{"formula": "CSi₇", "sg": "Amm2, no. 38", "xc": "MS2", "mean density of states in a window of roughly ±0.2 eV centred on EF [states/eV per atom]": 0.043}
{"formula": "ZrMoSe₄", "sg": "Pmmn, no. 59", "case": "fixed ZrMoS₄ cell", "xc": "r²SCAN+rVV10", "nearest-neighbor distance averaged over all atoms [Å]": 2.540, "average Se-site bond length (3 nearest neighbors) [Å]": 2.578}
{"formula": "MnV₂S₄", "sg": "P-1, no. 2", "xc": "DFT (r2SCAN)", "remark": "not the ground state", "net spin moment [μB/atom]": 0.00}
{"formula": "TaNbV₃", "sg": "Cm, no. 8", "case": "under 12 GPa pressure", "xc": "DFT (r2SCAN)", "longest Nb bond length in the first coordination shell [Å]": 3.183, "dilatation ΔV/V [%]": -5.640}
{"formula": "InLaTe₂", "sg": "R3m, no. 160", "xc": "DFT (r2SCAN)", "remark": "without LO-TO splitting", "top zone-centre optical mode [cm-1]": 133}
{"formula": "Sc₂AsPSe₈", "sg": "P1, no. 1", "case": "fixed Au₂AsPSe₈ cell", "xc": "B3LYP", "remark": "doubtful", "computed smallest direct gap [eV]": 1.069}
{"formula": "AgAuSn", "sg": "R-3m", "xc": "DFT-PBEsol", "volume [Å^3/atom]": 21.0}
{"formula": "TaRhNi₄", "sg": "F-43m, no. 216", "case": "-1.5% biaxial strain parallel to (001)", "xc": "SevenNet-0 (machine-learned potential)", "frequency of the lowest Γ-point optical mode (negative values denote imaginary frequencies) [cm-1]": -31.38}
{"formula": "KNa₂SbS₂Se₂", "sg": "Fmm2, no. 42", "xc": "DFT (r2SCAN)", "formation energy per atom [eV atom⁻¹]": -0.99}
{"formula": "SrNi₂Si", "sg": "Pmmn, no. 59", "xc": "r²SCAN+rVV10", "computed band gap [eV]": 0.00}
{"formula": "FeAlGe", "sg": "P4/nmm, no. 129", "xc": "DFT (r2SCAN)", "volume [Å^3/atom]": 14.1}
{"formula": "wurtzite GaP", "sg": "P63mc", "case": "+1.5% biaxial strain in the (10-10) plane, other dimensions held", "xc": "M06-SX", "computed smallest direct gap [eV]": 2.246, "experiment": "GaP (wurtzite, P63mc): band gap = 2.13 eV (nanostructure, 4 K)"}
{"formula": "Ga₂AlB₂N₅", "sg": "Imm2, no. 44", "case": "under 6 GPa pressure", "xc": "rVV10", "computed smallest direct gap [eV]": 3.012}
{"formula": "Cs₄AuCuAs₂", "sg": "C2/m, no. 12", "case": "+1.5% strain along [100], no Poisson relaxation", "xc": "DFT-PBEsol", "remark": "doubtful", "average ε∞": 7.479, "long-wavelength refractive index n∞ averaged over polarisation directions": 2.735}
{"formula": "Al₆P₂AsSb₃", "sg": "P3m1, no. 156", "xc": "AM05", "volume [Å^3/atom]": 25.2}
{"formula": "CuRh2Zn", "sg": "I-4m2", "case": "on the lattice of IrRh2Zn", "xc": "hybrid DFT (HSE06)", "mean density of states in a window of roughly ±0.2 eV centred on EF [states/eV per atom]": 0.295, "spin polarization near EF [%]": -1.94, "largest local spin magnetic moment μ_spin [Bohr magnetons]": 0.701}
{"formula": "NbTe₂H", "sg": "R3m, no. 160", "xc": "HSE06+D3(BJ)", "computed band gap [eV]": 1.15}
{"formula": "barium zirconium oxide (BaZrO₃)", "sg": "I4/mcm, no. 140", "case": "+3% biaxial strain parallel to (001)", "xc": "HSE06+BSE", "real part of the complex refractive index at 589 nm with excitonic effects": 2.241}
{"formula": "Ru2Ni", "sg": "P-3m1", "xc": "DFT (r2SCAN)", "bulk resistivity at room temperature [μΩ·cm]": 15.9}
{"formula": "MgCdZn3S5", "sg": "R3m", "xc": "DFT (r2SCAN)", "volume [Å^3/atom]": 21.3}
{"formula": "Y₂BiO₂", "sg": "I4/mmm, no. 139", "xc": "DFT (r2SCAN)", "frequency of the lowest Γ-point optical mode (negative values denote imaginary frequencies) [cm-1]": 58.57}
{"formula": "VCuPd₂", "sg": "I-4m2, no. 119", "xc": "DFT (r2SCAN)", "mean density of states in a window of roughly ±0.2 eV centred on EF [states/eV per atom]": 0.614, "mean carrier speed at the Fermi energy [10⁵ m/s]": 3.783, "spin polarization near EF [%]": 58.48, "largest local spin magnetic moment μ_spin [Bohr magnetons]": 1.646}
{"formula": "InGa7Se6S2", "sg": "P3m1", "case": "+2% uniaxial strain along [11-20]", "xc": "r²SCAN+D3(BJ)-ATM", "E_strained − E_unstrained [meV/atom]": 2.677, "uniaxial stress (tension positive) [GPa]": 1.712}
{"formula": "L21 FeCo₂Ga", "case": "+1.5% strain along [111], no Poisson relaxation", "xc": "CHGNet 0.3.0 (machine-learned potential)", "frequency of the lowest Γ-point optical mode (negative values denote imaginary frequencies) [cm-1]": 132.1}